| Crystal | Space group | Case | Method | Remark | Result | experimental value |
|---|---|---|---|---|---|---|
| B5N3P2 | Imm2 | carbon-on-nitrogen substitution (CN) (site 2 of 2), 1 in every 21 substituted | r2SCAN+D4 | doubtful: the cell isn't fully relaxed | theoretical HOMO-LUMO gap 0.000 eV | - |
| Cd2OS | Cm | (010) surface, 7.7 Å film | DFT-HSE06 | - | theoretical min. direct gap 2.222 eV | - |
| D019 WIr3 | - | iron-on-tungsten substitution (FeW), 1 in every 6 substituted | PBEsol+DMFT | - | maximum long-time d-shell magnetic moment in the paramagnetic phase 2.672 μ_B; maximum instantaneous local moment of a d shell 2.869 μ_B | - |
| Be2Cu4SnGeS8 | C2 | - | PET-MAD-S 1.6 (machine-learned potential) | - | bulk modulus B 78 GPa | - |
| Mg2CdZnTe4 | R3m | neutral Te vacancy (next to 1 Cd and 3 Zn), 32-atom cell, from the pure elements | DFT-PBEsol | - | defect formation enthalpy ΔHf 2.71 eV | - |
| tantalum monophosphide (100) surface | I41md | 8.3-Å-thick slab | r2SCAN+SOC | doubtful: it includes the strain energy of another functional's geometry | surface energy γ 2.96 J/m2 | - |
| CaMn2NAs | Cmcm | neutral calcium self-interstitial (Ca_i), 30-atom supercell | DFT-PBEsol | - | net spin magnetic moment per cell 0.004 μ_B; highest spin moment of any atom 1.738 μ_B | - |
| Ca3Au4Zn7 intermetallic | P-1 | neutral zinc vacancy (VZn) (next to 4 Au, 4 Ca and 3 Zn), 28-atom supercell | r2SCAN+SOC | - | N(E) within ~0.4 eV of EF 0.383 states/eV per atom | - |
| AlB2-type molybdenum diboride | - | copper-on-molybdenum substitution (CuMo), 12.5% Cu substitution | DFT-r2SCAN | - | a-axis length 3.035 Å; c 3.266 Å; mean distance between the dopant and its 12 nearest neighbours 2.379 Å; volumetric strain based on volume per atom -0.605 % | - |
| Sr2IrPtSn4 intermetallic | Amm2 | - | DFT-PBEsol | - | N(E) within ~0.4 eV of EF 0.393 states/eV per atom; VRH shear modulus G 31.79 GPa; VRH-averaged elastic modulus E 82.12 GPa; νH 0.292; longitudinal sound velocity vl (polycrystalline) 3.471 km/s; transverse wave speed cT in a polycrystalline solid 1.882 km/s | - |
| ZrMoSi (zirconium molybdenum silicide) | Pnma | (010) facet, 5.2-Å-thick slab | DFT-r2SCAN | - | work function Φ 3.95 eV | - |
| strontium lanthanum gallate (100) surface | I4mm | 9.6-Å-thick slab | DFT-r2SCAN | - | ionization potential (IP) 4.59 eV | - |
| In5AlSb6 (indium aluminum antimonide) | P-4m2 | neutral antimony vacancy (VSb) (site 3 of 3), vs. pure elements, 24 atoms/cell | r2SCAN+SOC | doubtful: it includes the strain energy of another functional's geometry | defect formation enthalpy ΔHf 2.75 eV | - |
| NaBC | P-6m2 | - | DFT-HSE06 | - | theoretical maximum bandgap in the neighbourhood of the Fermi energy 0.931 eV; theoretical HOMO-LUMO gap 0.931 eV | - |
| Nb3Rh intermetallic | Pm-3n | cobalt-on-rhodium substitution (CoRh), 1 in every 8 substituted | DFT-r2SCAN | - | N(E) within ~0.4 eV of EF 0.836 states/eV per atom | - |
| thallium trichlorostannate | R-3 | gallium-on-tin substitution (GaSn), 1 in every 6 substituted | rVV10 | - | substitutional energy 1.11 eV | - |
| Hf4NbZn5 | P4/mmm | (101) surface, 9.8 Å film | MACE-MPA-0 (machine-learned potential) | - | surface energy γ 1.77 J/m2 | - |
| TaMo8 intermetallic | I4/mmm | (110) facet, 13.3-Å-thick slab | DFT-PBEsol | - | work function Φ 4.62 eV | - |
| Ta2MoN3 (tantalum molybdenum nitride) | Pmc21 | (010) facet, 8.9-Å-thick slab | WC | - | N(E) within ~0.2 eV of EF 0.560 states/eV per atom | - |
| CuSO4 | - | N substituting for O (1-fold site) in a sheet, 1 in 16 | SOGGA | not the ground state; doubtful | electron affinity χ 7.09 eV | - |
| Bi2OS2 | Cmme | arsenic-on-sulfur substitution (AsS) (4-fold site), 1 in every 12 substituted | rVV10 | - | theoretical maximum bandgap in the neighbourhood of the Fermi energy 0.428 eV; theoretical HOMO-LUMO gap 0.000 eV | Bi2OS2 (P4/nmm): optical gap 0.99 eV (from a Tauc plot that assumes a direct transition, at an unstated temperature, by diffuse reflectance, on a powder) |
| Ba8Au2P (barium gold phosphide) | C2/m | (100) facet, 19.9-Å-thick slab | DFT-PBEsol | - | average nearest-neighbor distance 3.126 Å; height difference between the highest and lowest nuclei in the film 17.78 Å; shortest nearest-neighbor distance 2.973 Å | - |
| Pb2CdS2Se | I4/mmm | aluminum-on-lead substitution (AlPb), 1 in every 10 substituted | DFT-HSE06 | - | substitutional energy -0.12 eV | - |
| Ag2TcBr6 (silver technetium bromide) | - | zinc-on-silver substitution (ZnAg) in a sheet, 1 in every 8 substituted | DFT-HSE06 | doubtful: the cells may differ in a second way, such as a distortion that only some of them made, so their differences needn't come from the stated change | N(E) within ~0.4 eV of EF 0.412 states/eV per atom | - |
| TiSiNbGe3 | C2 | neutral Ge vacancy (next to 3 Ge, 3 Nb, 2 Si and 2 Ti), 36-atom cell, from the pure elements | DFT-HSE06 | doubtful: it includes the strain energy of another functional's geometry | defect formation enthalpy ΔHf 1.81 eV | - |
| CuHg2AlSe4 (copper mercury aluminum selenide) | I-4 | - | MACE-MPA-0 (machine-learned potential) | - | volume per atom 26.3 A^3/atom | - |
| tetragonal perovskite lead(II) titanate | - | antimony-on-lead substitution (SbPb), 1 in every 8 substituted | DFT-r2SCAN | - | a-axis length 3.862 Å; c 4.407 Å; mean distance between the dopant and its 8 nearest neighbours 2.539 Å; volumetric strain based on volume per atom -0.771 % | - |
| Be2Hf | P6/mmm | (11-20) surface, 15.1 Å film | r2SCAN+SOC | - | work function Φ 4.30 eV | - |
| Ba2Sr2Zn3F14 (barium strontium zinc fluoride) | P3 | - | DFT (LDA) | doubtful: it includes the strain energy of another functional's geometry | mixing energy relative to Sr4Zn3F14 and Ba4Zn3F14 in the P-62m structure 2.889 meV per atom | - |
| Zn2In2O5 (zinc indium oxide) | R3m | (11-20) facet, 3.4-Å-thick slab | DFT-r2SCAN | - | ionization potential (IP) 5.87 eV | - |
| MnRh5Cu2 intermetallic | I4/mmm | - | DFT-PBEsol | - | transverse wave speed cT in a polycrystalline solid 3.263 km/s; Debye temperature ΘD from the average sound velocity 462.8 K | - |
| Hf6VAs2 (hafnium vanadium arsenide) | P-62m | - | r2SCAN+SOC | - | theoretical electronic band gap 0.00 eV | - |